Calculated properties

formula  space group  observed  theory  remark  enthalpy of formation [eV/atom]
Cu2NiIn  P4/mmm  -  MACE-MPA-0 (machine-learned potential)  -  -0.02
monoclinic SnAs  C2/m  -  PBEsol+D3(BJ)  doubtful: it includes the strain energy of another functional's geometry  -0.02
tetragonal TaTiSi2As2  P4mm  -  PBEsol  -  -0.67
tetragonal Au2CdSnTe4  I-42m  -  HSE06  -  -0.25
Ti3In  I4/mmm  -  vdW-DF3-opt1  -  -0.15
trigonal BaBiPO6  P312  -  r2SCAN+D3(BJ)-ATM  -  -1.95
hexagonal TiNb2AlC2  P6_3/mmc  -  rev-vdW-DF2  doubtful: it includes the strain energy of another functional's geometry  -0.73
D0c Pt3Al  -  Pt3Al (P4/mbm): formation enthalpy -280 kJ/mol (quoted from the de Boer 1988 and Pretorius 1991 compilations)  r2SCAN+SOC  -  -0.70
orthorhombic Ag2HgGeSe2Te2  Fmm2  -  PET-MAD-S 1.6 (machine-learned potential)  -  -0.18
orthorhombic La2Ir2Cu  Immm  -  HSE06  doubtful: it includes the strain energy of another functional's geometry  -0.62
tetragonal Ca2Y4PtAu5  I4/mmm  -  revTPSS  doubtful: it includes the strain energy of another functional's geometry  -0.82
tetragonal NiAu2Zn3  P4/mmm  -  BEEF-vdW  -  -0.19
K2SnMg2Te4  C2/m  -  HSE06  -  -0.94
monoclinic NaCu2Ag3Cl6  C2  -  PET-OMat-S (machine-learned potential)  -  -0.78
orthorhombic Zn4S3Se  Pmm2  -  HSE06  -  -0.94
orthorhombic Ir2PtNi  Pmmm  -  LDA  doubtful: it includes the strain energy of another functional's geometry  0.09